| formula | space group | system | experiment | functional | result |
|---|---|---|---|---|---|
| triclinic BaB<sub>2</sub>O<sub>4</sub> | P-1 | - | BaB2O4 (β, R3c): density = 3.84 g/cm³ (single crystal, at 273 or 293 K) | r2SCAN | crystallographic density D<sub>x</sub> 4.42 g/cm3; energy relative to the most stable decomposition products 7 meV per atom; cohesive energy E<sub>c</sub> 6.58 eV atom⁻¹ |
| rhombohedral Cs<sub>2</sub>HgZnF<sub>6</sub> | R-3m | - | - | r2SCAN | V/N 16.9 Å³ per atom |
| YMn4Ni8 | P6/mmm | - | - | r2SCAN | theoretical bandgap energy 0.00 eV |
| rhombohedral YAuSn | R3m | - | YAuSn (P63mc): volume = 22.87 Å³/atom (diffraction) | r2SCAN+rVV10 | V/N 23.9 Å³ per atom |
| orthorhombic EuIn<sub>2</sub> | Cmmm | - | - | PBE | magnetic moment per atom 2.41 μB/atom |
| HeNiO2 | R-3m | element: He | - | r2SCAN+rVV10, harmonic | lowest zone-center optical phonon frequency from r2SCAN (imaginary modes shown as negative) 64 cm⁻¹; highest Γ-point phonon frequency without LO-TO splitting (r2SCAN) 692 cm⁻¹; minimum r2SCAN phonon frequency at cell-doubling zone-boundary points (negative if imaginary) 13 cm⁻¹; r²SCAN minimum phonon frequency (negative if imaginary, otherwise set to 0) 0 cm⁻¹; maximum phonon frequency (r2SCAN) 695 cm⁻¹; avg. phonon freq. (DFT, r2SCAN) 388 cm⁻¹ |
| orthorhombic Ca<sub>2</sub>LaH<sub>7</sub> | Imm2 | - | - | r2SCANh | theoretical bandgap energy 1.83 eV |
| cubic NaMgF<sub>3</sub> | - | - | - | PBEsol | theoretical bandgap energy 5.99 eV |